DFT results

With DD-r²SCANH, we obtain for Hf₂PtS₄Se₂ (P3m1) a calculated bandgap energy of 1.29 eV.
Calculations on ScBrCl₂ (P1) with rVV10 yield a highest Γ-point phonon frequency of the simulation cell of 329.9 cm⁻¹ and a mixing energy relative to ScBr₃ and ScCl₃ in the R3̄ structure of 3.450 meV per atom.
With r²SCAN, we obtain for YPd₂Ge₂ (I4/mmm) (+0.5% uniaxial strain along [100]) a V/N of 18.2 A^3/atom.
Calculations on Ta₆CN₂ (P312) with PET-OMAD-S (machine-learned potential) (remark: without LO-TO splitting) yield a highest optical phonon frequency at Γ of 693 cm⁻¹.
Calculations on Au2Al (P63/mmc) with HSE (remark: doubtful: it relaxed to a cell whose proportions differ from the given one's by over 8%) yield a formation energy from the elements of -0.23 eV/atom. In the lab, Au2Al (γ) shows a formation enthalpy of -104.7 kJ/mol.
Calculations on CaAlGaPo₄ (I222) with TM (remark: doubtful: the gap is so narrow that the bands may be crossed or inverted) yield a calculated minimum vertical band gap of 0.514 eV.
With PET-MAD-S 1.6 (machine-learned potential), we obtain for Al₆AsPS₄ (C2/m) a formation energy from the elements of -0.61 eV/atom.
Calculations on ordered In₀.₅Al₀.₅Se (Cc) with GGA-PBEsol (remark: doubtful: it relaxed to a cell whose proportions differ from the given one's by over 8%) yield a calculated bandgap energy of 0.64 eV.
Calculations on BaLaAgS₃ (Cmcm) (+3% uniaxial strain along [001]) with DD-RSH-CAM yield a calculated bandgap energy of 3.17 eV.
With HSE, we obtain for RuNi₂Ag (R3̄m) (remark: without LO-TO splitting) a highest optical phonon frequency at Γ of 247 cm⁻¹.
With LDA, we obtain for GaCu₃ (Pm3̄m) a wavenumber of the lowest-lying optical phonon at the Brillouin zone centre (negative if imaginary) of 161.2 cm⁻¹.
With LDA, we obtain for Sr₂PtPd (Fm3̄m) (on the lattice of Ca2PtPd) (remark: doubtful) an average v_F of 3.315 10⁵ m/s.
With HSE, we obtain for Ni₂VPO₇ (Cm) a V/N of 11.1 A^3/atom.
Calculations on PtAl₅ (P3̄m1) (on the lattice of NiAl5) with OFR2 yield a density of states within about 0.2 eV of the Fermi energy of 0.363 states/eV per atom.
Calculations on K₂AuP (Cmcm) with PBEsol+D3(BJ) yield a calculated bandgap energy of 0.82 eV.
Calculations on RhAg5 (P4/mmm) with HSEsol yield a density of states within about 0.2 eV of the Fermi energy of 0.335 states/eV per atom, a spin polarisation of the electronic states near the Fermi level of -32.49 % and a largest local spin magnetic moment μ_spin of 1.253 μ_B.
Calculations on geikielite (magnesium titanate) with GGA-PBEsol yield a static dielectric constant κ of 19.0. Measurements on it find a static permittivity of 17 (ceramic, at 1 MHz).
Calculations on InSnTe (R3̄m) with HSE yield a calculated bandgap energy of 0.33 eV.
Calculations on In₃AuO₆ (P1̄) with r²SCAN yield an average ε_∞ of 5.437 and a n_avg (long-wavelength limit, mean over directions) of 2.332.
Calculations on chalcostibite copper antimony disulfide (+2.4% biaxial strain in the (100) plane) with GGA-PBEsol yield a wavenumber of the lowest-lying optical phonon at the Brillouin zone centre (negative if imaginary) of 30.77 cm⁻¹, a lattice thermal conductivity at 300 K, averaged over x, y and z of 2.404 W/(m·K) and a Tr(κ_L)/3 at 300 K with zero isotopic mass variance of 2.410 W/(m·K). In the lab, unstrained CuSbS2 (Pnma) shows a thermal conductivity of 1.5 W/(m K) (300 K).
Calculations on lanthanum indate (P6₃/mmc) (at 8 GPa) with r²SCAN yield a V/N of 14.9 A^3/atom. Measurements on LaInO3 (Pnma) at ambient pressure find a volume of 13.97 Å³/atom (295 K, diffraction).
With LDA, we obtain for Ag₂TlBiCl₆ (R3) a calculated minimum vertical band gap of 2.353 eV.
Calculations on Sc2InAlN4 (P4mm) with HSE yield a calculated minimum vertical band gap of 1.480 eV.
With PBEsol+SOC, we obtain for potassium lanthanum sulfide (R3̄m) (+3% uniaxial strain along [1-100], other dimensions held) a calculated minimum vertical band gap of 2.780 eV.